In experiments on unstrained SrHfO3 (cubic perovskite, Pm-3m), the band gap is 6.1 eV. Calculations on strontium hafnate (SrHfO3) in Cmcm, No. 63 (+1% biaxial strain in the (001) plane) with HSE06 hybrid DFT yield a theoretical bandgap energy of 5.6 eV.

Calculations on MgScZr2C in P4/mmm with HSE06 hybrid DFT yield a density of states N(E) averaged over approximately E_F ± 0.2 eV of 0.354 states/eV per atom.

In experiments on AgCaSb (Pnma), the volume is 24.75 Å³/atom (diffraction). Calculations on AgCaSb in F-43m, No. 216 with HSE06 hybrid DFT yield a volume of 26 Å³ per atom.

With HSE06 hybrid DFT, we obtain for AgNi2Zn in P4/mmm, No. 123 a Debye temperature (elastic) of 344.5 K.

Calculations on Al5Rh3Ru2 in P4/mmm, No. 123 with MACE-MPA-0 (machine-learned potential) yield a min. optical phonon freq. at Γ (imag. as negative) of 80.02 cm-1.

Calculations on HfPd2Sr in P4/mmm, No. 123 with DFT (PBEsol) yield a density of states N(E) averaged over approximately E_F ± 0.2 eV of 0.594 states/eV per atom, an average electron speed at the Fermi level of 4.647 10⁵ m/s, a G_VRH of 33.82 GPa, a Young's modulus (Voigt–Reuss–Hill average) of 89.43 GPa, a C11 of 135.2 GPa and a C12 of 71.18 GPa.

Calculations on Cr2P2O7 in C2/m with r2SCAN meta-GGA (remark: not the ground state) yield an enthalpy of formation of -2.2 eV per atom.

With DFT (PBEsol), we obtain for BaSrPdAg in F-43m an enthalpy of formation of -0.3 eV per atom.